Calculated properties

tetragonal ordered Hf0.75Zr0.25O2 (I-42m, tetragonal) was studied in PBE, where its computed maximum gap around the Fermi energy equals 4.514 eV and its computed energy gap between occupied and unoccupied states equals 4.514 eV.
cubic Si4Ge3C (P-43m, cubic) was studied in RPBE (remark: doubtful: it includes the strain energy of another functional's geometry), where its mixing enthalpy with respect to F-43m SiC and F-43m SiGe equals 272.1 meV atom⁻¹.
Scandium-site manganese (site 3 of 3) in monoclinic Sc5YN6 (C2/m, monoclinic) (substituted fraction x = 1/15) was studied in PBE (remark: doubtful: the moment doesn't fit the electron count, so bands are partly filled on this k-mesh), where its computed energy gap between occupied and unoccupied states equals 0.000 eV.
A 2D sheet of rhombohedral thallium(I) oxide (R-3m, rhombohedral) (2L) was studied in PBE+D3(BJ), where its IP equals 4.70 eV.
Within HSE06@PBE, InGa3GeO8 (P1) is found to have a computed maximum gap around the Fermi energy of 3.633 eV and a computed energy gap between occupied and unoccupied states of 3.633 eV.
Within PBE, orthorhombic W2MoO9 (Cmmm, orthorhombic) is found to have a VRH shear modulus G of 109.9 GPa, a Young's modulus E in the Hill approximation of 271.7 GPa, a maximum zone-centre phonon frequency ω_max of the modelled cell of 935.3 cm^-1, a Voigt-Reuss-Hill Poisson ratio ν_VRH of 0.236, a polycrystalline P-wave velocity of 7.600 km s⁻¹ and a speed of sound (shear waves, polycrystal) of 4.467 km s⁻¹.
S substituting for Se (10-fold site) in Y2Se2HI (Pmm2) (1 in 8) was studied in PBEsol (remark: doubtful), where its ΔE_sub equals -0.32 eV.
Within PBE, α-cristobalite SiO2 (P43212) is found to have a computed direct gap Eg,dir of 5.458 eV. As measured, SiO2 (P42/mnm) has an optical gap of 8.75 eV (single crystal, 290 K, optical absorption threshold).
Within PBEsol, Ga substituting for Hg in Cd3HgS4 (Amm2) (1 in 4) (remark: doubtful) is found to have a ΔE_sub of -0.51 eV.
trigonal zirconium molybdate (P-3m1, trigonal) was studied in r2SCAN+D3(BJ), where its average electron effective mass equals 0.85 m_0.
Within PW91, the wurtzite cadmium sulfide (11-20) surface (film 4.2 angstroms in thickness) is found to have an IP of 6.19 eV. As measured, CdS (P63mc) has an ionisation energy of 7.26 eV (photoemission).
Within rSCAN, a 2D sheet of rhombohedral Hf3SSe5 (R3, rhombohedral) (number of layers: 1) is found to have an IP of 6.05 eV.
Within PBE, zinc-site manganese in rhombohedral ordered Cd0.5Zn0.5Te (R3m, rhombohedral) (dopant: Mn, 25%) is found to have a cell spin magnetic moment of 5 μB and a largest atomic spin magnetic moment of 4.229 μB.
ZrTi2N3 (P-3m1) was studied in r²SCAN, where its a-axis length equals 3.087 Å and its unit cell dimension c equals 7.547 Å.
Within PBE, the cubic Au3Li (111) surface (Pm-3m, cubic) (film 4.6 angstroms in thickness) is found to have a work function Φ of 4.82 eV.
Within r²SCAN, titanium-site zirconium (site 2 of 2) in triclinic VNbTi2O8 (P1, triclinic) (substituted fraction x = 1/6) (remark: doubtful: it includes the strain energy of another functional's geometry) is found to have a ΔE_sub of -1.20 eV.